Computed values

GLLB-SC gives tetragonal Cd2ZnSeTe2 in I-4m2, tetragonal a computed E_gap of 1.24 eV. PBEsol gives Pt substituting for Ni (site 4 of 5) in Ru2Co3Ni5 in P3m1 (20% Pt) a length of lattice vector a of 2.583 Å, a c of 20.29 Å, an average distance from the dopant site to its 12 nearest neighbors of 2.643 Å and a volumetric strain based on volume per atom of 4.913 %. r2SCAN+SOC predicts that the (100) surface of La2Rh2In in P4/mbm (3.8 Å film) has a surface energy γ of 1.00 J/m². r2SCAN+SOC predicts that tetragonal Pt3Ag2 in I4/mmm, tetragonal (remark: doubtful: it includes the strain energy of another functional's geometry) has an E_f of 0.00 eV per atom. PBEsol predicts that the trigonal Rh2Co3Ni(11-20) surface in P3m1, trigonal (6.4 Å film) has a DOS within ~0.2 eV of E_F of 1.458 states/eV per atom, a spin polarisation of the electronic states near the Fermi level of -35.77 % and a largest atomic spin magnetic moment of 1.961 μB. r2SCAN predicts that the tetragonal Nb2RhCo2(100) surface in P4/mbm, tetragonal (6.7 Å film) (remark: doubtful) has a DOS within ~0.2 eV of E_F of 1.050 states/eV per atom. WC gives Na_Ti in rhombohedral BaTiO3 in R3m, rhombohedral (1 in 7) (remark: doubtful: it includes the strain energy of another functional's geometry) a substitution energy E_sub of 9.85 eV. r2SCAN+rVV10 gives Vac_Si[0] (next to 2 Si and 8 W) in monoclinic W9NiSi6 in C2, monoclinic (32-atom cell, from the pure elements) (remark: doubtful: it includes the strain energy of another functional's geometry) a defect formation enthalpy ΔH_f of 1.79 eV. BEEF-vdW predicts that tetragonal SrSc4Zn5 in P4/mmm, tetragonal has a DOS within ~0.2 eV of E_F of 0.865 states/eV per atom. r2SCAN predicts that the orthorhombic WIrCo2(001) surface in Cmcm, orthorhombic (8.3 Å film) has an electron work function of 5.11 eV. HSE06 predicts that Ti_Hf in hexagonal Hf2Zr3Sb3 in P63/mcm, hexagonal (1 in 8) has a DOS within ~0.4 eV of E_F of 0.680 states/eV per atom. r2SCAN predicts that a neutral Pd-on-La antisite (next to 8 Cu and 4 Pd) in La2PdCu3 in Fmmm (36-atom cell, from the pure elements) (remark: doubtful) has a defect formation enthalpy ΔH_f of 2.18 eV. rVV10 predicts that a freestanding sheet of monoclinic BiInSb2Se6 in Cm, monoclinic (1 layer) has a cleavage energy of 0.41 J/m². PBEsol predicts that As_Ge (site 7 of 7) in monoclinic Pt5Ni3Ge7Si in Pm, monoclinic (1 in 21) has a DOS within ~0.4 eV of E_F of 0.324 states/eV per atom. PBEsol predicts that the cubic ScPtNiSn(110) surface in F-43m, cubic (4.5 Å film) has a surface energy γ of 1.24 J/m². r2SCAN+SOC predicts that the tetragonal Pt2CuAl(100) surface in I4/mmm, tetragonal (9.9 Å film) has a DOS within ~0.2 eV of E_F of 0.341 states/eV per atom. r2SCAN0 predicts that Vac_Al[0] in tetragonal Li2TlAlSe4 in I-4, tetragonal (40-atom cell) has a computed energy gap between occupied and unoccupied states of 2.020 eV, a total spin magnetic moment of the cell of 1 μB and a largest atomic spin magnetic moment of 0.326 μB. N12 predicts that trigonal Zr3Co8In in P3m1, trigonal has a DOS within ~0.4 eV of E_F of 1.354 states/eV per atom, a spin polarisation of the electronic states near the Fermi level of -29.72 % and a largest atomic spin magnetic moment of 0.820 μB. PBEsol gives the (010) surface of TaNbMo2 in Cmm2 (11.4 Å film) an electron work function of 4.65 eV. PBEsol predicts that In_Fe in monoclinic Rb3FeO3 in C2/m, monoclinic (1 in 4) has a computed largest gap near E_F of 0.848 eV and a computed energy gap between occupied and unoccupied states of 0.848 eV. PBEsol gives a neutral Sc vacancy in InScO3 in R3m (35-atom cell, from the pure elements) a defect formation enthalpy ΔH_f of 13.33 eV. HSE06 predicts that As_S (site 2 of 2) in triclinic ZnIn2S2Se2 in P1, triclinic (1 in 10) (remark: doubtful: it includes the strain energy of another functional's geometry) has a substitution energy E_sub of 1.93 eV. GAM predicts that monoclinic Nb3CoRh2 in C2/m, monoclinic has a DOS within ~0.4 eV of E_F of 1.060 states/eV per atom. PBEsol gives orthorhombic AuSn in Pnma, orthorhombic an atomic volume of 21.3 Å3/atom. Experiment gives AuSn (P63/mmc) a volume of 22.35 Å³/atom (diffraction).